Simulation summary

compound; symmetry; functional; remark; result; experiment
orthorhombic FeGaO3; Pna21; r2SCAN; -; "maximum magnetic moment on an individual atom 3.73 Bohr magnetons; magnetisation μ0M 0.00 T; energy change from FM to the most stable non-FM ordering -246 meV per magnetic atom"; ordered moment 4.5 μB (Pc2_1n, for Fe, Fe2 site), saturation moment per atom 0.09 μB (orthorhombic Pc2_1n, ceramic, 5 K, vibrating sample magnetometry)
Li11Mn12(BO3)12; #1; r2SCAN+U; the magnetic order is undecided; "maximum magnetic moment on an individual atom 4.15 Bohr magnetons; magnetisation μ0M 0.02 T; energy change from FM to the most stable non-FM ordering -14 meV per magnetic atom"; -
InV4Te8; #216; r2SCAN+rVV10; -; "maximum magnetic moment on an individual atom 1.94 Bohr magnetons; magnetisation μ0M 0.23 T; absolute DOS spin polarization at EF 86 %; energy change from FM to the most stable non-FM ordering 9 meV per magnetic atom"; -
Na4RuO4; #87; r2SCAN; the magnetic order is undecided; "maximum magnetic moment on an individual atom 1.00 Bohr magnetons; magnetisation μ0M 0.00 T; energy change from FM to the most stable non-FM ordering 0.0 meV per magnetic atom"; -
NbMnP; #62; r2SCAN; -; "maximum magnetic moment on an individual atom 2.48 Bohr magnetons; magnetisation μ0M 0.00 T; absolute DOS spin polarization at EF 0.00 %; energy change from FM to the most stable non-FM ordering -95 meV per magnetic atom"; ordered moment 1.2 μB (for Mn)
NaFeF3; #63; r2SCAN+U; -; "maximum magnetic moment on an individual atom 3.47 Bohr magnetons; magnetisation μ0M 0.00 T; energy change from FM to the most stable non-FM ordering -9 meV per magnetic atom"; NaFeF3 (Pnma): ordered moment 4.246 μB (for Fe, 2 K, neutron powder diffraction)
Hf2CoAs; #11; r2SCAN; -; "maximum magnetic moment on an individual atom 0.78 Bohr magnetons; magnetisation μ0M 0.00 T; absolute DOS spin polarization at EF 0.00 %; energy change from FM to the most stable non-FM ordering -10 meV per magnetic atom"; -
SrCeH4; #123; PBEsol; -; "maximum magnetic moment on an individual atom 0.76 Bohr magnetons; magnetisation μ0M 0.00 T; absolute DOS spin polarization at EF 0.00 %; energy change from FM to the most stable non-FM ordering -9 meV per magnetic atom"; -
Li3Co2FeO6; #12; r2SCAN+U; the magnetic order is undecided; "maximum magnetic moment on an individual atom 0.93 Bohr magnetons; magnetisation μ0M 0.12 T; energy change from FM to the most stable non-FM ordering 0.0 meV per magnetic atom"; -
FeCo5Ga6; #71; r2SCAN; -; "maximum magnetic moment on an individual atom 1.65 Bohr magnetons; magnetisation μ0M 0.00 T; absolute DOS spin polarization at EF 0.00 %"; -
ScTiAs; #129; r2SCAN; the magnetic order is undecided; "maximum magnetic moment on an individual atom 0.41 Bohr magnetons; magnetisation μ0M 0.00 T; absolute DOS spin polarization at EF 0.00 %; energy change from FM to the most stable non-FM ordering -2 meV per magnetic atom"; -
Ag2MnF6; #147; r2SCAN+U; -; "maximum magnetic moment on an individual atom 2.59 Bohr magnetons; magnetisation μ0M 0.30 T; energy change from FM to the most stable non-FM ordering 1 meV per magnetic atom"; -
MnFeAl4; #123; r2SCAN; -; "maximum magnetic moment on an individual atom 2.89 Bohr magnetons; magnetisation μ0M 0.00 T; absolute DOS spin polarization at EF 0.00 %; energy change from FM to the most stable non-FM ordering -13.9 meV per magnetic atom"; -
Re2Co3Al; #65; r2SCAN; -; "maximum magnetic moment on an individual atom 1.46 Bohr magnetons; magnetisation μ0M 0.00 T; absolute DOS spin polarization at EF 0.00 %; energy change from FM to the most stable non-FM ordering -14 meV per magnetic atom"; -
GdCr2Ge2C; #123; r2SCAN; -; "maximum magnetic moment on an individual atom 7.02 Bohr magnetons; magnetisation μ0M 0.00 T; absolute DOS spin polarization at EF 0.00 %; energy change from FM to the most stable non-FM ordering -7 meV per magnetic atom"; -
Mn; #217; r2SCAN; -; "maximum magnetic moment on an individual atom 3.93 Bohr magnetons; magnetisation μ0M 0.301 T; absolute DOS spin polarization at EF 14 %"; ordered moment 0.2 μB (for Mn)